Task: estimate the r2SCAN result for a Sn dopant on an In site (SnIn) in InBi in No. 187 (1 in 18) (remark: doubtful).
Answer: substitution energy -0.03 eV

Task: estimate the HSE06 result for CrPd$_4$Au$_4$ in No. 139 (remark: not the ground state).
Answer: net spin moment 0.46 μ_B/atom

Task: estimate the MS-B86bl result for the (10$\bar{1}$0) surface plane of Zn$_3$S$_2$Se in No. 157 (17.3 Å film) (remark: doubtful: it includes the strain energy of another functional's geometry).
Answer: E$_{surf}$ 0.24 J m-2

Task: estimate the PBEsol result for a slab model of the (100) surface of Pd$_4$Au$_5$ (about 8 Å thick ({110} on the underlying cubic axes)).
Answer: cell length a 3.949 Å, b 8.501 Å, avg. NN distance r$_{NN}$ 2.746 Å and geometric thickness (center to center of the outermost atoms) 7.025 Å

Q: What does SevenNet-0 (machine-learned potential) give for KPrS$_2$ in No. 166?
A: The mean atomic volume is 28.7 Å³ per atom.
In experiments on it, the volume is 27.77 Å³/atom (302 K, diffraction).

Task: estimate the rVV10 result for a neutral Mo antisite on the vanadium site (Mo$_{V}$) in ordered VW$_{0.5}$Mo$_{0.5}$S$_4$ in No. 187 (36-atom cell).
Answer: N(E) within ~0.4 eV of E$_F$ 0.313 states/eV per atom, spin polarization around the Fermi energy -14.52 %, M$_{tot}$ per cell 2.51 μ_B and largest local magnetic moment (spin contribution) 0.766 μ_B

Q: What does rVV10 give for a Ti dopant on a Hf site (TiHf) (10-fold site) in Hf$_3$Te$_2$ in No. 139 (3.7% Ti)?
A: The N(E) within ~0.4 eV of E$_F$ is 0.649 states/eV per atom.

Q: What does PET-OMat-S (machine-learned potential) give for CuAg$_3$Zn$_2$Sn$_2$S$_8$ in No. 1?
A: The polycrystalline shear wave velocity is 1.976 km/s and the Debye temperature (elastic) is 233.1 K.

Q: What does HISS give for a Cr dopant on an In site (CrIn) in WZ InAs (1 in 18)?
A: The M$_{tot}$ per cell is 3 μ_B and the largest local magnetic moment (spin contribution) is 3.461 μ_B.

Q: What does HISS give for Ta$_2$AgCuAl$_2$ in No. 6 (remark: doubtful: the average over energy may be far from the value at the Fermi level itself, and can even change the other way)?
A: The N(E) within ~0.4 eV of E$_F$ is 0.373 states/eV per atom.

Task: estimate the MS0 result for the (0001) surface of PuCl3 in P63/m (8.3 Å film).
Answer: largest local magnetic moment (spin contribution) 5.056 μ_B

Q: What does PBEsol give for the (010) surface plane of AgTl$_2$CrCl$_6$ in No. 12 (10.3 Å film)?
A: The valence band maximum below the vacuum level is 6.09 eV.

Task: estimate the PET-OMAD-S (machine-learned potential) result for ordered Hf$_{0.5}$Ti$_{1.5}$Ga in No. 26.
Answer: bulk modulus B 114 GPa

Q: What does PBEsol give for MnSbS$_2$Cl in No. 62 (remark: not the ground state)?
A: The mean atomic volume is 21.1 Å³ per atom.

Task: estimate the HSE06 result for a neutral Se vacancy in KAg2SbSe4 in I-42m (32-atom cell).
Answer: theoretical HOMO-LUMO gap 1.078 eV

Task: estimate the revTPSS result for a neutral Y vacancy in Y3GaN in Pm-3m (40-atom cell, from the pure elements) (remark: doubtful: it includes the strain energy of another functional's geometry).
Answer: formation energy 2.16 eV

Q: What does PBEsol give for LaYBi in No. 139?
A: The N(E) within ~0.4 eV of E$_F$ is 0.980 states/eV per atom.

Q: What does PBEsol give for the (010) surface plane of BeCdSe$_2$ in No. 26 (20.9 Å film)?
A: The theoretical direct gap E$_g$,dir is 1.660 eV.

Task: estimate the r²SCAN+SOC result for the (110) surface plane of TiMo$_8$ in No. 139 (13.3 Å film).
Answer: E$_{surf}$ 3.00 J m-2

Task: estimate the PBEsol result for RuPtRh$_4$Co$_2$Al$_8$ in No. 10.
Answer: N(E) within ~0.4 eV of E$_F$ 0.381 states/eV per atom

Q: What does HSEsol give for a neutral Bi self-interstitial (Bi$_{i}$) in AgCuBiO$_4$ in No. 74 (28-atom cell)?
A: The M$_{tot}$ per cell is 1 μ_B and the largest local magnetic moment (spin contribution) is 0.702 μ_B.

Task: estimate the r2SCAN result for Zr$_4$InN$_2$ in No. 63.
Answer: cell length a 3.431 Å, b 11.42 Å and unit-cell edge length c 11.84 Å

Task: estimate the r²SCAN+SOC result for the (0001) surface plane of Y$_4$Ir$_2$Pd in No. 166 (15.6 Å film) (remark: doubtful: it includes the strain energy of another functional's geometry).
Answer: E$_{surf}$ 1.00 J m-2

Q: What does PBEsol give for a P dopant on a C site (PC) (site 3 of 3) in Sn$_3$Si$_4$C$_3$ in No. 1 (1 in 9)?
A: The substitution energy is -0.84 eV.